First-principles data

Task: estimate the HSE06+BSE result for 2H-silver aluminate ((112̄0) plane strained biaxially by +2.4%, remaining dimensions unchanged).
Answer: median of the optical transition energies 5.000 eV

Task: estimate the HSE06 result for Li2HgSiS3Se in Cc.
Answer: ΔE relative to the Cm ordered structure (67% unlike pairs) 8.670 meV per atom

Q: What does PBEsol give for tetragonal TaIr₃Ga₂ in P4/mmm, no. 123 (under 5 GPa)?
A: The compression modulus is 291 GPa.

Q: What does r²SCAN give for Rb2PdHg2Cl8 in C2/m (remark: doubtful)?
A: The electron effective mass m* is 1.85 mₑ.

Q: What does PET-OMat-S (machine-learned potential) give for orthorhombic Ga₄N₃P in Amm2, no. 38?
A: The ΔEf is -0.28 eV/atom.

Q: What does EAM (force field) give for orthorhombic PtNi in Pmmn, no. 59 (+2% [001] uniaxial strain)?
A: The volume per atom is 12.7 Å3/atom.

Task: estimate the r²SCAN result for trigonal ordered CuGa₀.₅Al₀.₅O₂ in P3̄m1, no. 164.
Answer: calculated minimum direct band gap 2.608 eV

Task: estimate the PBEsol+SOC result for tetragonal Ru₂Ir₉Co in P4/mmm, no. 123 (under 4.5 GPa).
Answer: net spin moment 0.06 μB per atom

Task: estimate the MS0 result for NbMo7 in P4/mmm.
Answer: volume per atom 15.8 Å3/atom

Q: What does GAM give for orthorhombic SrAuO₂ in Cmmm, no. 65?
A: The ΔEf is -1.19 eV/atom.

Q: What does HSE06 give for tetragonal Cs₂NaFeClF₅ in I4mm, no. 107?
A: The volume per atom is 19.6 Å3/atom.

Task: estimate the PBEsol result for rhombohedral ordered Ba₃Mo₀.₅W₀.₅O₆ in R3̄, no. 148 (-2% biaxial strain parallel to (101̄0)) (remark: doubtful).
Answer: orientationally averaged effective hole mass (harmonic average) 3.470 mₑ

Q: What does HSE06+BSE give for zircon-type ZrSiO₄ (+1% biaxial strain parallel to (110))?
A: The binding energy Eb of the lowest-energy direct exciton is 0.898 eV, the photon energy of the first optically allowed exciton resonance is 5.840 eV and the refractive index at 589 nm including excitonic effects is 2.039.
When unstrained ZrSiO4 (zircon, I41/amd) is measured, the refractive index is 1.96.

Q: What does PBEsol give for CuAl2-type iron distannide (-0.8% biaxial strain parallel to (001))?
A: The volume per atom is 17.9 Å3/atom.
Experimentally, unstrained FeSn2 (I4/mcm) has a volume of 18.97 Å³/atom (diffraction).

Q: What does optPBE-vdW give for trigonal ordered Ga₀.₅Al₀.₅P₀.₆₂₅As₀.₃₇₅ in P3m1, no. 156?
A: The electron effective mass m* is 0.18 mₑ.

Q: What does r²SCAN give for triclinic CuWO4 in P-1 (+2% uniaxial strain along [001])?
A: The d_max from Cu to its first coordination shell is 2.005 angstrom and the mean transverse strain ε_trans is -0.388 %.

Task: estimate the HSE06 result for rhombohedral Sn₃AsO₄F₃ in R3, no. 146.
Answer: volume per atom 19.3 Å3/atom

Task: estimate the WC result for tetragonal Cd₂CoPtN in P4/mmm, no. 123 (remark: doubtful: it includes the strain energy of another functional's geometry).
Answer: ΔEf 0.18 eV/atom

Task: estimate the SCAN result for monoclinic LiSeAsS in Cm, no. 8 (-0.5% biaxial strain parallel to (100)).
Answer: strain energy per atom 0.378 meV per atom and half-trace of the in-plane stress tensor (compression negative) -0.473 GPa

Q: What does r²SCAN give for monoclinic ordered Ga₀.₅Al₀.₅P₀.₇₅Sb₀.₂₅ in Cm, no. 8?
A: The ΔEf is -0.50 eV/atom.

Task: estimate the optB88-vdW result for rhombohedral LiBrF₆ in R3̄m, no. 166 (remark: without LO-TO splitting).
Answer: ω_max(Γ) 553 1/cm

Task: estimate the r²SCAN result for tetragonal BaMgPb in P4/nmm, no. 129.
Answer: elastic modulus C33 46.90 GPa, elastic modulus C44 18.00 GPa, polycrystalline Poisson's ratio ν (Hill average) 0.222, polycrystalline longitudinal sound velocity 3.127 km s⁻¹, transverse sound velocity vt of the polycrystalline aggregate 1.870 km s⁻¹ and Debye temperature from elastic wave velocities 189.8 K

Task: estimate the r²SCAN result for tetragonal Ba₅In in P4/mmm, no. 123 (+1% [100] uniaxial strain).
Answer: c lattice constant 18.02 angstrom, crystal density 3.872 g/cc, mean distance to the closest neighbouring atom 4.002 angstrom, min. In–1NN distance 3.656 angstrom, d_max from In to its first coordination shell 3.656 angstrom and mean transverse strain ε_trans -0.249 %

Q: What does r²SCAN give for tetragonal WPtCu in I4mm, no. 107?
A: The volume per atom is 14.2 Å3/atom.

Q: What does PBEsol give for hexagonal Fe₆In₂SnSb in P6̄m2, no. 187 (spin polarization neglected)?
A: The N(E) within ~0.4 eV of EF is 2.093 states/eV per atom and the total energy with respect to the ferromagnetically initialised solution is 362.0 meV per Fe atom.

Task: estimate the PBEsol result for trigonal RbMnBiCl₆ in P312, no. 149 (lattice fixed to that of CsMnBiCl₆).
Answer: maximum local spin moment 4.416 μB, MCA energy (positive for easy-axis anisotropy) 0.016 meV per atom, magnetocrystalline anisotropy constant K (K > 0 for an easy axis) 0.076 MJ/m³ and M_orb for the most magnetic atomic species 0.004 μB

Q: What does LDA give for tetragonal Na₂MnSnS₄ in I4̄, no. 82?
A: The maximum local spin moment is 3.864 μB.

Task: estimate the HSEsol result for monoclinic Li₇Mg₅Ni₄Ag₂ in Cm, no. 8 (-0.5% biaxial strain parallel to (001)).
Answer: calculated Eg 0.00 eV

Task: estimate the Stillinger-Weber (force field) result for trigonal ordered Cd₀.₇₅Zn₀.₂₅Se₀.₆₂₅Te₀.₃₇₅ in P3m1, no. 156 (strained +0.75% in shear between [0001] and [11̄00]).
Answer: strain energy per atom 0.113 meV per atom and tangential stress 0.171 GPa

Task: estimate the LDA result for tetragonal Ca₂PdH₄ in I4/mmm, no. 139 (remark: without LO-TO splitting).
Answer: ω_max(Γ) 1803 1/cm

Q: What does PET-OMat-S (machine-learned potential) give for rhombohedral Mn₃NiS₆ in R3̄, no. 148?
A: The volume per atom is 15.9 Å3/atom.

Q: What does PBEsol give for rhombohedral CsRbSn₂O₃ in R3̄m, no. 166 (strained +2.4% in shear between [11̄00] and [0001])?
A: The orientationally averaged effective hole mass (harmonic average) is 0.206 mₑ, the strain energy per atom is 0.593 meV per atom and the tangential stress is 0.327 GPa.